Computed values

According to GGA-PBEsol, Hf<sub>4</sub>C<sub>3</sub>N (Cmmm) has a formation energy of -1.32 eV/atom. According to r²SCAN, Nb<sub>2</sub>TaCN<sub>2</sub> (Imm2) (biaxial ε<sub>∥</sub> = -1.5%, (001) plane) has a volume of 10.8 Å³/atom. According to rev-vdW-DF2, CdSnO2 (P4mm) has a computed smallest direct gap of 1.131 eV. At the GGA-PBE level, NbTaO<sub>5</sub> (Pmm2) (biaxial ε<sub>∥</sub> = +2%, (001) plane) shows a lattice constant a of 3.926 Å, a lattice constant b of 7.540 Å, a lattice constant c of 6.165 Å, a density of 6.439 g/cm³, a mean distance to the nearest neighbour of 1.948 Å and a shortest distance from O to its first shell of neighbours of 1.888 Å. At the GGA-PBEsol level, NbBiLi<sub>2</sub>O<sub>6</sub> (R3) ((0001) in-plane biaxial strain of -1.5%, no out-of-plane cell relaxation) shows a mean electron effective mass of 0.77 m_e. At the GGA-PBE level, MnCdTe<sub>2</sub> (P4/mmm) (remark: not the ground state) shows a density of 6.606 g/cm³, a mean distance to the nearest neighbour of 2.976 Å, a lattice constant a of 4.209 Å, a lattice constant c of 5.995 Å and a shortest distance from Cd to another atom of 2.976 Å. At the GGA-PBE level, CrAsO<sub>4</sub> (I-4) shows a computed band gap of 0.00 eV. At the EAM (force field) level, AlFe<sub>2</sub>Mo (I4/mmm) (remark: doubtful) shows a volume of 13.7 Å³/atom. According to LDA, AlGaSc<sub>2</sub>O<sub>6</sub> (P-6m2) has a lattice constant a of 3.230 Å, a lattice constant c of 11.51 Å, a density of 4.513 g/cm³, a mean distance to the nearest neighbour of 1.922 Å, a shortest distance from Al to its first shell of neighbours of 1.841 Å and a longest distance from Al to its first shell of neighbours of 1.865 Å. According to r²SCAN, WVO4 (Cmmm) (spins alternating (110) planes) has a density of states within about 0.4 eV of the Fermi level of 0.333 states/eV per atom and a largest spin moment on one atom of 1.446 μB. According to vdW-DF-C09, MgZnO2 (P3m1) (-1.5% biaxial strain in the (0001) plane) has an energy relative to the unstrained cell of 2.637 meV/atom and a mean in-plane stress, positive in tension of -2.534 GPa. According to GGA-PBEsol, ScAlO3 (I4/mcm) has a computed smallest direct gap of 2.756 eV. According to MACE-MPA-0 (machine-learned potential), Ni<sub>2</sub>PtFe (Pmm2) (remark: without LO-TO splitting) has a highest zone-center phonon frequency of 249 cm-1. According to GGA-PBE, ordered AlP<sub>0.5</sub>As<sub>0.5</sub> (R3m) (remark: without LO-TO splitting) has a highest zone-center phonon frequency of 432 cm-1. According to GGA-PBEsol, ordered Ta<sub>0.25</sub>Nb<sub>0.75</sub>C (C2/m) (pressurized to 1.5 GPa) has a volume of 10.9 Å³/atom. According to PET-MAD-S 1.6+D3(BJ) (machine-learned potential), LiGaF4 (R-3m) has a formation energy of -2.84 eV/atom. According to HSE06, ZnSiPSb (I212121) has a computed band gap of 1.06 eV. At the RPBE level, elpasolite LaNaCs<sub>2</sub>Cl<sub>6</sub> shows a shear modulus (Hill average) of 8.63 GPa, a Young's modulus (Hill average) of 22.35 GPa, an elastic constant C11 of 32.81 GPa, an elastic constant C12 of 10.79 GPa and an elastic constant C44 of 7.33 GPa. According to PET-OMat-S (machine-learned potential), ScZr2Al (Fm-3m) has a lowest optical phonon at the zone centre (negative if imaginary) of 121.0 cm⁻¹. According to GGA-PBE, Zr<sub>2</sub>CsP<sub>2</sub> (I4/mmm) has a formation energy of -0.83 eV/atom. According to PET-OMat-S (machine-learned potential), Ti<sub>3</sub>WSi<sub>4</sub> (Pm) has a lowest optical phonon at the zone centre (negative if imaginary) of 141.4 cm⁻¹. At the optB88-vdW level, ordered PbS<sub>0.125</sub>Se<sub>0.875</sub> (Amm2) ([100] axis strained uniaxially by +2%) shows a computed smallest direct gap of 0.368 eV. According to r²SCAN, YSc<sub>2</sub>N<sub>3</sub> (I4/mmm) (remark: doubtful: it includes the strain energy of another functional's geometry) has a formation energy of -2.08 eV/atom. When unstrained Ta2O5 (phase not stated) is measured, the band gap is 3.9 eV. At the r²SCAN0 level, Ta<sub>2</sub>O<sub>5</sub> (Cmmm) (biaxial ε<sub>∥</sub> = +2.25%, (001) plane) shows a computed band gap of 4.59 eV. As measured, HfAl3 (I4/mmm) at ambient pressure has a melting point of 1863 K (assessed phase diagram). According to r²SCAN, D023 HfAl3 (I4/mmm) (at 10 GPa) has a density of states within about 0.2 eV of the Fermi level of 0.260 states/eV per atom and a melting point of 2285 K. According to GGA-PBE, hexagonal K3Bi (P63/mmc) (on the lattice of K3Sb) (remark: without LO-TO splitting) has a highest zone-center phonon frequency of 131 cm-1. According to HSEsol, Ge<sub>2</sub>Sc<sub>2</sub>Te<sub>5</sub> (P-3m1) has a computed smallest direct gap of 1.115 eV. At the PBE+U level, GdCu2P2 (P4/nmm) shows a net magnetic moment of 1.42 μB/atom. When Si3N4 (P31c) is measured, the optical gap is 5.6 eV (powder, diffuse reflectance edge). According to GGA-PBE, α-Si<sub>3</sub>N<sub>4</sub> has a computed band gap of 4.63 eV. At the rigid-ion Morse (force field) level, BaSrZr2O6 (Amm2) (remark: doubtful) shows a volume of 14.6 Å³/atom. At the GGA-PBEsol level, ScGa2AlN4 (P-42m) (+0.5% biaxial strain in the (001) plane) shows a lattice constant a of 4.602 Å, a lattice constant c of 4.487 Å, a density of 4.673 g/cm³, a mean distance to the nearest neighbour of 1.944 Å, a shortest distance from N to its first shell of neighbours of 1.911 Å and a longest distance from N to its first shell of neighbours of 2.057 Å. At the PET-OMAD-S (machine-learned potential) level, ReTiNb<sub>2</sub> (P2/m) (biaxial ε<sub>∥</sub> = -2.4%, (001) plane) (remark: without LO-TO splitting) shows a highest zone-center phonon frequency of 246 cm-1.